r²SCAN predicts that Cd3TiRh4 in P4/mmm has a volume of 16 Å³/atom.
mTASK predicts that BaGaBi in P3m1 has a hole effective mass (harmonic mean over directions) of 0.358 m0.
PBEsol gives Ba2ErBiO6 in Fm-3m (on the lattice of Ba2ErSbO6) a mean distance to the closest neighbouring atom of 2.251 angstrom and an avg. NN distance at the Bi site (6 neighbors) of 2.066 angstrom.
HSE06 gives cubic CaF2 (+3.38% shear deformation between [001] and [110]) a calculated electronic band gap of 9.4 eV. As measured, unstrained CaF2 (Fm-3m) has a band gap of 12.0 eV (298 K).
HSE06 gives WMo2Ru2 in Fmm2 a calculated electronic band gap of 0.0 eV.
rMS-RPBEl gives ZrSiO4 in I-4m2 a formation energy from the elements of -3.0 eV atom⁻¹. Experimentally, ZrSiO4 (zircon, I41/amd) has a formation enthalpy of -2033.4 kJ/mol.
HSE06+BSE predicts that ordered Hf0.75Zr0.25O2 in P-43m has a n at 589 nm including e–h interaction of 2.307.
LDA predicts that Mg2PbSe4 in I-42m (remark: without LO-TO splitting) has an ω_max(Γ) of 304 cm⁻¹.
PBEsol predicts that ScInAl2N4 in C2/m has a formation energy from the elements of -1.1 eV atom⁻¹.
r²SCAN predicts that Ti2RhPtGa2 in P-6m2 has an e-ph resistivity at 300 K (I ∥ ab) of 42.88 μΩ·cm, a phonon-induced electrical resistivity in the c direction at 300 K of 20.18 μΩ·cm, an electron-phonon coupling strength λ of 0.731 and an electronic mean free path ℓ at 300 K of 3.991 nm.
LDA gives ordered GaTa0.5Nb0.5O4 in Cmmm (remark: doubtful: it includes the strain energy of another functional's geometry) a formation energy from the elements of -2.7 eV atom⁻¹.
vdW-DF3-opt1 predicts that In2AlPTe3 in Cm has a volume of 30 Å³/atom.
HSE06 gives SrTiN2 in R-3m (same cell size and shape as SrHfN2) a calculated electronic band gap of 0.8 eV. In experiments on unstrained SrTiN2 (P4/nmm), the band gap is 1.63 eV (polycrystal, optical absorption edge).
DSH gives Sr2MgI6 in C2/m a calculated direct band gap of 5.309 eV.
WC gives CuSbSn in P4/nmm a calculated electronic band gap of 0.0 eV.
r²SCAN predicts that Ag2Se in P212121 has a cell parameter a of 4.456 angstrom, a lattice parameter b of 7.063 angstrom, a lattice parameter c of 7.668 angstrom, a theoretical density of 8.112 g/cc, a mean distance to the closest neighbouring atom of 2.657 angstrom and a shortest Ag nearest-neighbor distance of 2.648 angstrom. Experiment gives it a = 4.333, b = 7.062, c = 7.764 Å (diffraction, on the paper's own axes) and a density of 8.24 g/cm³ (naumannite, calculated from X-ray cell).
GFN1-xTB (tight binding) predicts that NiAs-type BeSe has a volume of 15 Å³/atom.
PBEsol predicts that RbBa2TaO5 in Immm (-0.8% equibiaxial strain in (010)) (remark: without LO-TO splitting) has an ω_max(Γ) of 676 cm⁻¹.
PET-OMat-S (machine-learned potential) gives MgTiCuIn in P4mm a bulk modulus K of 76 GPa.
PBEsol predicts that NbNiGe in I4/mmm has a (ρλ)_ab of 19.26 10⁻¹⁶ Ω m², a ρλ product along [001] of 11.51 10⁻¹⁶ Ω m², a Poisson's ratio (Hill) of 0.291, a speed of sound (longitudinal, polycrystalline) of 6.160 km s⁻¹, a transverse sound velocity vt of the polycrystalline aggregate of 3.343 km s⁻¹ and a Debye temperature ΘD from the average sound velocity of 460.3 K.
DD-RSH-CAM+SOC gives ottemannite Sn2S3 a calculated electronic band gap of 1.3 eV. Experiment gives Sn2S3 (Pnma) a band gap of 1.1 eV (single crystal, XPS and inverse photoemission).
HSEsol gives Li3Sn in Fm-3m (at 3 GPa) a lowest zone-center optical phonon frequency (negative if imaginary) of 246.1 cm⁻¹.
r²SCAN gives Li2Mg2TlGaO6 in C2 (+0.75% equibiaxial strain in (001)) a calculated electronic band gap of 2.2 eV.
PET-MAD-S 1.6+D3(BJ) (machine-learned potential) gives GaBr2I in P-1 (at 4 GPa) (remark: without LO-TO splitting) an ω_max(Γ) of 324 cm⁻¹.
EAM (force field) predicts that PtPd2 in P-3m1 (+1% equibiaxial strain in (0001)) has a volume of 15 Å³/atom.
LAK gives GaAlAsSb in R3m (-3% biaxial strain in the (0001) plane) (remark: doubtful: the gap is so narrow that the bands may be crossed or inverted) a calculated direct band gap of 0.133 eV.
AM05+SOC predicts that Ta3Mo in Fm-3m has a density of states within about 0.2 eV of the Fermi energy of 1.059 states/eV per atom and an average band velocity magnitude at EF of 5.996 10⁵ m/s.
r²SCAN predicts that TiRuGa in Imma has a volume of 15 Å³/atom.
HSE06 gives Sr2Cr3As2O2 in I-4m2 (at a pressure of 4 GPa) a calculated electronic band gap of 0.0 eV.
PBEsol predicts that Cs2PbCl5Br in I4mm has a bulk modulus K of 11 GPa.
MEAM (force field) gives rocksalt NbC in Fm-3m (+2% equibiaxial strain in (110)) a strain energy per atom of 17.28 meV atom⁻¹ and a mean biaxial stress (tension positive) of 11.34 GPa.
r²SCAN+D3(BJ)-ATM gives LaBi2O4Br in P4/mmm (+1.6% uniaxial strain along [100], other dimensions held) a lowest zone-center optical phonon frequency (negative if imaginary) of 50.79 cm⁻¹, a ⟨ε∞⟩ of 5.506 and a directionally averaged long-wavelength refractive index of 2.346.